According to DFT-PBEsol, Tl-2201 (Tl-2201) (No. 139) has a mean atomic volume of 15.7 Å³ per atom. In the lab, Tl2Ba2CuO6 (Cmce) shows a volume of 15.87 Å³/atom (diffraction).
According to DFT (LDA), Ge₃S₄Se₂ (No. 164) (remark: doubtful: it includes the strain energy of another functional's geometry) has a formation energy of -0.24 eV per atom.
According to DFT-PBEsol, manganese diboride (No. 191) (on the lattice of TiB2) has a ⟨dNN⟩ of 1.949 Å and a ⟨dNN⟩ (Mn site, 12-fold coordination) of 2.361 Å.
At the r2SCAN+rVV10 level, LaOs₃Sn₂ (No. 191) shows a density of states N(E) averaged over approximately EF ± 0.2 eV of 1.012 states/eV per atom.
According to GW (G₀W₀@PBEsol), marcasite iron disulfide (No. 58) (+2% biaxial strain in the (001) plane, other dimensions held) (remark: doubtful: the step to a band edge, which was taken from another method's bands, may not hold here) has a calculated bandgap of 0.63 eV.
At the AM05 level, Be₃La₂P₄ (No. 187) shows a formation energy of -0.61 eV per atom.
At the hybrid DFT (HSE06) level, TiGeO₄ (No. 47) shows a calculated bandgap of 2.97 eV.
According to TPSS, Ni₂AgCuAl₂ (No. 38) has a density of states N(E) averaged over approximately EF ± 0.2 eV of 0.376 states/eV per atom.
According to GFN1-xTB (tight binding), Al5PAs3Sb (Cm) has a mean atomic volume of 22.2 Å³ per atom.
According to DFT-PBEsol, Na₆Cl₅I (No. 65) (+0.5% biaxial strain in the (001) plane) has a cell length a of 5.821 Å, a lattice constant b of 17.25 Å, a unit-cell parameter c of 5.772 Å, a mass density of 2.533 g/cm3, a ⟨dNN⟩ of 2.805 Å and a distance from iodine to the closest atom in its first coordination shell of 2.886 Å.
According to DFT-PBE, GeSi₅ (No. 157) has a mean atomic volume of 21.0 Å³ per atom.
According to DFT (r2SCAN), Cu₆SnSb (No. 25) (remark: doubtful: it includes the strain energy of another functional's geometry) has a formation energy of 0.06 eV per atom.
According to DFT (r2SCAN), delta-yttrium dihydride (No. 225) has a mass density of 4.299 g/cm3, a ⟨dNN⟩ of 2.251 Å, a cell length a of 5.198 Å and a ⟨dNN⟩ (Y site, 8-fold coordination) of 2.251 Å. Measurements on it find a density of 4.41 g/cm³ and a = 5.245 Å (diffraction).
At the DFT-PBEsol level, a freestanding sheet of TiMoTe₄ shows a density of states N(E) averaged over approximately EF ± 0.2 eV of 0.638 states/eV per atom.
According to DFT (r2SCAN), PbGeSb2TeSe4 (Cm) has a mass density of 5.926 g/cm3, a ⟨dNN⟩ of 2.668 Å, a cell length a of 13.37 Å, a lattice constant b of 5.963 Å, a unit-cell parameter c of 9.496 Å and a conventional unit cell angle β of 134.3 deg.
At the DFT (LDA) level, La₂PbSnO₆ (No. 148) shows a bulk modulus B0 of 99 GPa.